K2PdO2 (space group Immm) was studied in hybrid DFT (HSE06), where its theoretical least direct gap equals 3.51 eV. Within hybrid DFT (HSE06), LiScCl2 (space group P63/mmc, no. 194) is found to have a theoretical least direct gap of 1.44 eV. When AgLuTe2 (P3m1) is measured, the density is 8.06 g/cm³ (trigonal, CuScS2 type, X-ray). AgLuTe2 (space group P3m1, no. 156) was studied in hybrid DFT (HSE06), where its theoretical least direct gap equals 2.43 eV, its density equals 7.13 g/cm³ and its energy above competing phases equals 11 meV/atom. K2Tl2Al3F13 (space group P21/c, no. 14) was studied in r2SCAN+rVV10, where its shear modulus equals 24 GPa and its Young's modulus equals 61 GPa. K2Be5P4 (space group Cm, no. 8) was studied in DFT (r2SCAN), where its formation energy equals -0.41 eV/atom. MgBeTe2 (space group Pna21) was studied in r2SCAN with spin-orbit coupling, where its band gap with spin-orbit coupling in r2SCAN equals 2.70 eV. HfSnO3 (space group R-3c) was studied in r2SCAN+rVV10, where its magnetic moment equals 0.00 μB/atom. Within DFT (PBE), Hg3S2F2 (space group I213, no. 199) is found to have a magnetic moment of 0.00 μB/atom. Within DFT (r2SCAN), DyMgRhPb (space group F-43m, no. 216) is found to have a formation energy of -0.42 eV/atom. CsCrF6 (space group R-3m) was studied in r2SCAN+U (remark: the magnetic order is undecided), where its magnetic moment equals 0.12 μB/atom. Within r2SCAN+rVV10, aluminium arsenite (space group P-31m, no. 162) is found to have a formation energy of -2.31 eV/atom. KLaBiFeO6 (space group C2/c, no. 15) (transition: Néel) was studied in r2SCAN+U fit to orders, where its mean-field Néel temperature by the fit to orders equals 224 K, its Curie-Weiss temperature by the fit to orders equals -494 K and its magnon bandwidth by the fit to orders equals 43 meV. Within DFT (r2SCAN), Ba2YGaTe5 (space group P-1, no. 2) is found to have a formation energy of -1.55 eV/atom. Experimentally, Ba2YBiO6 (Fm-3m) has a volume of 15.73 Å³/atom (diffraction). double perovskite Ba2YBiO6 (space group Fm-3m) was studied in DFT (PBE), where its volume equals 16.3 Å³/atom. InSnBr3 (space group Cmcm, no. 63) was studied in r2SCAN+rVV10, where its magnetic moment equals 0.00 μB/atom. In experiments on MgSe (rock salt, Fm-3m), the electronic permittivity is 5.9. magnesium selenide (space group P42/mnm, no. 136) was studied in DFT (r2SCAN), where its electronic permittivity by r2SCAN equals 4.08. HgPtF6 (space group R-3, no. 148) was studied in hybrid DFT (HSE06), where its theoretical least direct gap equals 3.86 eV. Gd2Cu2In (space group P4/mbm) was studied in DFT (r2SCAN), where its shear modulus equals 35 GPa and its Young's modulus equals 91 GPa. K5Ni2Sn5As6 (space group P3m1, no. 156) was studied in DFT (r2SCAN), where its magnetic moment equals 0.00 μB/atom. Nb4Tc3Si (space group P4mm, no. 99) was studied in DFT (r2SCAN), where its density equals 9.07 g/cm³, its energy above competing phases equals 205 meV/atom, its cohesive energy equals 6.47 eV/atom and its states at Fermi level equals 0.73 per eV per atom. Rb2MnBr6 (space group Fm-3m, no. 225) was studied in DFT (r2SCAN), where its theoretical least direct gap equals 0.72 eV. Within DFT (PBE), CaMgSc4O8 (space group F-43m, no. 216) is found to have a theoretical band gap of 3.92 eV. When TlCl (Pm-3m) is measured, the band gap is 3.22 eV (indirect). Within r2SCAN+rVV10, thallous chloride (space group Pnma, no. 62) is found to have a theoretical band gap of 2.76 eV. CsZn3ScTe5 (space group R3m) was studied in DFT (r2SCAN), where its magnetic moment equals 0.00 μB/atom.